Simulation summary

PBE gives delta′-LiAl3 (space group Pm-3m) an incompressibility of 64 GPa. PET-OMAD-S (machine-learned potential) gives α-Li3Sb an incompressibility of 29 GPa. PBEsol predicts that ordered Al0.75Ga0.25N (space group #115) has an incompressibility of 199 GPa. PET-OMAD-S (machine-learned potential) gives hexagonal HfB2 (at 5 GPa) an incompressibility of 240 GPa. Experiment gives HfB2 (P6/mmm) a bulk modulus of 282 GPa (powder, radial X-ray diffraction under pressure). PBEsol predicts that NaZnP (space group #129) has an incompressibility of 49 GPa. GFN1-xTB (tight binding) gives B4PN3 (space group #215) an incompressibility of 293 GPa. PBEsol predicts that Na4H3I (space group #221) has an incompressibility of 19 GPa. PBEsol gives LiH (space group Fm-3m) an incompressibility of 38 GPa. When it is measured, the bulk modulus is 32.35 GPa (from measured elastic constants). PET-OMAD-S (machine-learned potential) predicts that Ta6SnSb (space group #200) has an incompressibility of 184 GPa. PET-OMAD-S (machine-learned potential) predicts that TaNbN (space group #129) has an incompressibility of 233 GPa. PBEsol predicts that Y2ScInN4 (space group P4mm) has an incompressibility of 176 GPa. PET-OMAD-S (machine-learned potential) gives Ti2ZrC3 (space group I4/mmm) an incompressibility of 236 GPa. PBEsol predicts that cubic CaAuBi has an incompressibility of 59 GPa. PBEsol predicts that NaCl-type SrSe (+1.5% uniaxial strain along [001]) has an incompressibility of 43 GPa. As measured, unstrained SrSe (rock-salt, Fm-3m) has a bulk modulus of 43 GPa. PET-OMat-S (machine-learned potential) predicts that TiRu2Ga (space group #123) has an incompressibility of 202 GPa. PBEsol gives ordered In0.5Ga0.5N (space group #166) (+2% uniaxial strain along [0001]) an incompressibility of 189 GPa. PET-OMAD-S (machine-learned potential) predicts that 2H-AgInO2 (space group P63/mmc) has an incompressibility of 120 GPa. PBEsol predicts that zinc-blende GaAs (space group F-43m) (-1.2% biaxial strain in the (001) plane) has an incompressibility of 74 GPa. In experiments on unstrained GaAs (zincblende, F-43m), the bulk modulus is 74.8 GPa. PBEsol gives In2Cu (space group P-3m1) an incompressibility of 63 GPa. PW91 gives NaCl-type SnAs an incompressibility of 65 GPa. MACE-MPA-0 (machine-learned potential) gives RuNiSi4 (space group P4/mmm) (remark: doubtful: it relaxed to a cell whose proportions differ from the given one's by over 8%) an incompressibility of 168 GPa. PBEsol predicts that InI (space group #194) has an incompressibility of 17 GPa. PBEsol predicts that ZnTe (space group F-43m) (at 4.5 GPa) has an incompressibility of 70 GPa. When ZnTe (F-43m) at ambient pressure is measured, the bulk modulus is 50.9 GPa. PBEsol predicts that Zn3STe2 (space group #119) has an incompressibility of 58 GPa. PBEsol gives niccolite (NiAs) (at 2 GPa) an incompressibility of 164 GPa. PET-OMAD-S (machine-learned potential) gives TaTi3C4 (space group #221) an incompressibility of 259 GPa. PBEsol predicts that Ta (space group Im-3m) has an incompressibility of 209 GPa. Experiment gives it a bulk modulus of 196.3 GPa. PET-OMAD-S (machine-learned potential) gives BaAlGeH (space group #156) an incompressibility of 47 GPa. PET-OMat-S (machine-learned potential) gives Ca2PCl (space group #166) an incompressibility of 34 GPa. PBEsol gives LiAg2Ge (space group #225) an incompressibility of 81 GPa. PBEsol predicts that B2 ZrRu (space group Pm-3m) has an incompressibility of 199 GPa. PBEsol gives B3N2P (space group #119) (-1% biaxial strain in the (100) plane) an incompressibility of 292 GPa.